At the PET-OMat-S (machine-learned potential) level, the (111) face of CaF2-type NiSi2 (15.7 Å film) shows a surface energy of 1.10 J/m2. At the r²SCAN level, the neutral point defect V(Y) in tetragonal O4PY (36-atom cell) shows a mean outward shift of the defect site's first shell of neighbours of 0.080 Å and a largest shift of a host atom of 0.106 Å. According to rVV10, As substituting for Te (site 3 of 4) in WTi3Te8 in P-6m2 (1 in 32) (remark: doubtful: the moment doesn't fit the electron count, so bands are partly filled on this k-mesh) has a net spin moment of the cell of 0.872 μB and a largest spin moment on one atom of 0.188 μB. According to GGA-PBE, the (101) face of Fe2LaP2 in I4/mmm (10.7 Å film) (remark: doubtful) has a work function of 4.54 eV. At the HSE06@PBE level, the (100) face of HgSe3Zn2 in Imm2 (4.1 Å film) shows an electron affinity of 3.47 eV. At the GGA-PBE level, the neutral point defect V(Pb) in a sheet of CdPbTe2 (36-atom cell) (remark: doubtful) shows a work function of 3.69 eV. At the DFT-LDA level, AlCo in P6_3/mmc shows a density of states within about 0.4 eV of the Fermi level of 0.857 states/eV per atom, a spin polarisation near the Fermi level of -25.01 % and a largest spin moment on one atom of 0.524 μB. According to PBE+D3(BJ), S4SnV in C2/m has a density of states within about 0.2 eV of the Fermi level of 0.437 states/eV per atom, a spin polarisation near the Fermi level of 58.82 % and a largest spin moment on one atom of 0.781 μB. At the GGA-PBEsol level, anatase-type O2Sn shows a volume of 13.8 Å³/atom. In the lab, O2Sn (P42/mnm) shows a volume of 11.97 Å³/atom (diffraction). According to MACE-MPA-0 (machine-learned potential), BNiSi2Ti5 in Amm2 has a formation energy of -0.68 eV/atom. According to HSE, the (100) face of BiCuOSe in P4/nmm (7.7 Å film) has an ionization energy of 4.66 eV. According to PET-OMAD-S (machine-learned potential), the (11-20) face of ordered Zr0.5Ti0.5C in R-3m (6.4 Å film) has a surface energy of 3.37 J/m2. According to GGA-PBEsol, the (100) face of CoMo2S4 in C2/m (16.9 Å film) (remark: doubtful: it includes the strain energy of another functional's geometry) has a surface energy of 2.61 J/m2. According to r2SCAN+D3(BJ), the point defect Ga(Zn) in O4Sn3Zn in I4mm (1 in 4) has a lattice constant a of 5.340 Å, a lattice constant c of 9.310 Å, a mean distance from the doped site to its 4 nearest neighbours of 2.023 Å and a change in volume per atom of -0.740 %. At the GGA-PBEsol level, the neutral point defect V(Te) in ordered In0.5Ga0.5Te in R-3m (28-atom cell, from the pure elements) (remark: doubtful) shows a formation energy of 1.89 eV. According to WC, the neutral point defect K(i) in KNaTe in Pnma (24-atom cell, from the pure elements) has a formation energy of 1.90 eV. According to PBEsol+U, the (100) surface of TiSnO4 in I-4m2 (3.9 Å film) has a calculated smallest direct gap of 3.182 eV. According to LAK, the neutral point defect As(Al) in rock-salt AlAs (54-atom cell, Al-rich) (remark: doubtful) has a formation energy of 1.23 eV. According to r²SCAN, the (100) face of GeSiW in Cmmm (9.2 Å film) (remark: doubtful: it includes the strain energy of another functional's geometry) has a surface energy of 2.04 J/m2. According to r2SCAN+D3(BJ), the (110) face of chalcopyrite CuInSe2 (10.2 Å film) has a surface energy of 0.56 J/m2. According to DFT-LDA, the (100) face of Cu2Y in Imma (4.2 Å film) has a density of states within about 0.2 eV of the Fermi level of 0.841 states/eV per atom. At the GGA-PBE level, the (110) face of NbSi4Ti in F222 (8.3 Å film) shows a surface energy of 2.35 J/m2. According to GGA-PBEsol, YInGa2Al2N6 in P1 has a mean distance from In to its 4 nearest neighbours of 2.180 Å. According to SevenNet-l3i5 (machine-learned potential), CaO3Ti in Imma has a formation energy of -3.14 eV/atom. As measured, CaO3Ti (orthorhombic perovskite, Pnma) has a formation enthalpy of -1660.6 kJ/mol (298 K).